Benchmark for filled skutterudite LaOs4As12

Debye temperature. Calculations give 385 K with r²SCAN. In the lab it is 377 K (filled skutterudite, body-centred cubic, single crystal, calorimetric, relaxation calorimetry).

Band gap. Calculations give 0.00 eV with optB88-vdW, 0.00 eV with r²SCAN, 0.00 eV with GGA-PBEsol, 0.00 eV with AM05, 0.00 eV with LAK, 0.00 eV with DFT-LDA, 0.00 eV with GGA-PBE and 0.00 eV with SCAN. In the lab it is 0 eV (filled skutterudite, a metal, no gap).

Lattice constant a. Calculations give 8.635 Å with GGA-PBE, 8.578 Å with r²SCAN and 8.542 Å with GGA-PBEsol. Experiment gives 8.544 Å (filled skutterudite) and 8.542 Å (single crystal, 295 K, single-crystal X-ray diffraction).